1. cubic Mo (No. 229), +0.8% biaxial strain in the (110) plane: vdW-DF-cx density of states N(E) averaged over approximately E$_{F}$ ± 0.2 eV 0.637 states/eV per atom, average band velocity magnitude at E$_{F}$ 7.815 10⁵ m/s, direction-averaged Drude plasma frequency 8.707 eV, directionally averaged resistivity–mean free path product 5.956 10⁻¹⁶ Ω m², strain energy per atom 2.780 meV/atom, average of the two in-plane principal stresses (tension taken as positive) 3.677 GPa; vs measured: Mo (Im-3m): product of resistivity and mean free path = 6.2 10⁻¹⁶ Ω m² (film, 295 K, by Fuchs' model, Fuchs-Sondheimer fit of resistivity against thickness); unstrained Mo (Im-3m): plasma energy = 7.2 eV (295 K, Drude fit)
2. tetragonal AuVTi$_{2}$ (No. 123): mBEEF (remark: doubtful: the average over energy may be far from the value at the Fermi level itself, and can even change the other way) density of states N(E) averaged over approximately E$_{F}$ ± 0.2 eV 1.048 states/eV per atom
3. rhombohedral Ni$_{3}$IrLu$_{2}$ (No. 166): DFT-PBEsol density of states N(E) averaged over approximately E$_{F}$ ± 0.2 eV 0.918 states/eV per atom, Hill-averaged shear modulus G$_{H}$ 65.79 GPa, modulus of elasticity (Hill average) 174.6 GPa, C$_{11}$ 259.1 GPa, C$_{12}$ 129.2 GPa, C$_{13}$ 115.3 GPa
4. tetragonal TaLaSbO (No. 129): DFT (r2SCAN) density of states N(E) averaged over approximately E$_{F}$ ± 0.2 eV 0.614 states/eV per atom
5. tetragonal Ni$_{2}$ReTi$_{3}$ (No. 123), +3% uniaxial strain along [100]: MS-B86bl density of states N(E) averaged over approximately E$_{F}$ ± 0.2 eV 1.054 states/eV per atom, strain energy per atom 5.908 meV/atom, uniaxial stress (tension positive) 4.699 GPa
6. hexagonal MnO (No. 186): SCAN (remark: not the ground state) density of states N(E) averaged over approximately E$_{F}$ ± 0.2 eV 0.054 states/eV per atom, degree of spin polarisation around E$_{F}$ 100 %, largest on-site spin moment 4.505 μ_B; vs measured: MnO (Fm-3m): ordered moment = 5 μB (for Mn, neutron diffraction)
7. delta-SnAu (No. 194), +1% uniaxial strain along [11-20], other dimensions held: hybrid DFT (HSE06) density of states N(E) averaged over approximately E$_{F}$ ± 0.2 eV 0.306 states/eV per atom, average band velocity magnitude at E$_{F}$ 12.59 10⁵ m/s, strain energy per atom 0.844 meV/atom, uniaxial stress (tension positive) 1.203 GPa
8. Pt2S2SeTe (Pm): DFT (LDA) density of states N(E) averaged over approximately E$_{F}$ ± 0.2 eV 0.249 states/eV per atom
9. tetragonal AgPbO$_{2}$ (No. 123): DFT-PBEsol density of states N(E) averaged over approximately E$_{F}$ ± 0.2 eV 0.250 states/eV per atom, average band velocity magnitude at E$_{F}$ 6.245 10⁵ m/s, Hill-averaged shear modulus G$_{H}$ 39.89 GPa, modulus of elasticity (Hill average) 106.9 GPa, C$_{11}$ 260.6 GPa, C$_{12}$ 118.5 GPa
10. cubic AlNiGe (No. 216), at 16 GPa: AM05 density of states N(E) averaged over approximately E$_{F}$ ± 0.2 eV 0.309 states/eV per atom, average band velocity magnitude at E$_{F}$ 9.454 10⁵ m/s
11. cubic LiCu (No. 221), on the lattice of PdLi: hybrid DFT (HSE06) density of states N(E) averaged over approximately E$_{F}$ ± 0.2 eV 0.256 states/eV per atom, average band velocity magnitude at E$_{F}$ 10.94 10⁵ m/s
12. IrPt2Ag (Pmmm), on the lattice of IrPt2Cu: MN15-L density of states N(E) averaged over approximately E$_{F}$ ± 0.2 eV 0.942 states/eV per atom, average band velocity magnitude at E$_{F}$ 3.179 10⁵ m/s
13. hexagonal Al$_{2}$Rh$_{3}$Y (No. 191): DFT (LDA) density of states N(E) averaged over approximately E$_{F}$ ± 0.2 eV 0.562 states/eV per atom
14. hexagonal SnHf$_{2}$N (No. 194), on the lattice of Ti2SnN: r²SCAN+SOC density of states N(E) averaged over approximately E$_{F}$ ± 0.2 eV 0.333 states/eV per atom
15. rhombohedral Ni$_{3}$NbSi$_{4}$ (No. 146): DFT (r2SCAN) density of states N(E) averaged over approximately E$_{F}$ ± 0.2 eV 0.468 states/eV per atom
16. orthorhombic Hf$_{3}$CO$_{2}$ (No. 71), +2% biaxial strain in the (001) plane, other dimensions held: HISS+SOC density of states N(E) averaged over approximately E$_{F}$ ± 0.2 eV 0.220 states/eV per atom, strain energy per atom 17.70 meV/atom, average of the two in-plane principal stresses (tension taken as positive) 11.20 GPa